r2SCAN+U predicts that CaNiAs2O7 (P2_1/c, monoclinic) has a largest atomic moment of 1.70 μB, a magnetisation of 0.00 T and a lead of parallel spins over the best other order of -5 meV per magnetic atom.
DFT (r2SCAN) gives Ti3Pb (P6_3/mmc, hexagonal) a largest atomic moment of 1.07 μB, a magnetisation of 0.00 T, a size of the spin polarisation at Fermi level of 0.00 % and a lead of parallel spins over the best other order of -40 meV per magnetic atom.
DFT (r2SCAN) gives Fe4Al (I4/m, tetragonal) a largest atomic moment of 2.64 μB, a magnetisation of 1.91 T, a size of the spin polarisation at Fermi level of 33 % and a lead of parallel spins over the best other order of 91 meV per magnetic atom.
DFT (r2SCAN) gives MnFeGa (Pnma) a largest atomic moment of 3.39 μB, a magnetisation of 1.69 T, a size of the spin polarisation at Fermi level of 26 % and a lead of parallel spins over the best other order of 95 meV per magnetic atom.
DFT (r2SCAN) gives Sm3MgMn4Si4 (P4mm, tetragonal) (remark: 4f moments left out) a largest atomic moment of 3.57 μB, a magnetisation of 0.00 T, a size of the spin polarisation at Fermi level of 0.00 % and a lead of parallel spins over the best other order of -128 meV per magnetic atom.
DFT (r2SCAN) predicts that KGdO2 (R-3m, rhombohedral) has a largest atomic moment of 6.86 μB, a magnetisation of 0.00 T and a lead of parallel spins over the best other order of -4 meV per magnetic atom.
DFT (r2SCAN) predicts that TbFe2Ge2 (I4/mmm, tetragonal) (remark: 4f moments left out) has a largest atomic moment of 2.77 μB, a magnetisation of 0.74 T, a size of the spin polarisation at Fermi level of 5 % and a lead of parallel spins over the best other order of 32 meV per magnetic atom. Measurements on it find a saturation moment per atom of 1.7 μB (in a saturating field, along c, 2 K, SQUID magnetisation at 70 kOe).
r2SCAN+U gives Ca4Y2Al7Cr2SiO24 (P1) (remark: the magnetic order is undecided) a largest atomic moment of 1.69 μB, a magnetisation of 0.08 T and a lead of parallel spins over the best other order of 1 meV per magnetic atom.
r2SCAN+U predicts that Al4Cr2O9 (P-3c1) has a largest atomic moment of 2.41 μB, a magnetisation of 0.00 T and a lead of parallel spins over the best other order of -30.5 meV per magnetic atom.
DFT (r2SCAN) gives Bi6SnO12 (R-3, rhombohedral) (remark: the magnetic order is undecided) a largest atomic moment of 0.15 μB, a magnetisation of 0.08 T, a size of the spin polarisation at Fermi level of 52 % and a lead of parallel spins over the best other order of 2 meV per magnetic atom.
DFT (r2SCAN) predicts that 6H-SrMnO3 (P63/mmc) has a largest atomic moment of 2.39 μB, a magnetisation of 0.00 T and a lead of parallel spins over the best other order of -97 meV per magnetic atom. In experiments on SrMnO3 (cubic perovskite, Pm-3m), the ordered moment is 2.6 μB (for Mn).
DFT (r2SCAN) predicts that VFeCoGa (F-43m, cubic) has a largest atomic moment of 1.79 μB, a magnetisation of 0.00 T and a size of the spin polarisation at Fermi level of 0.00 %.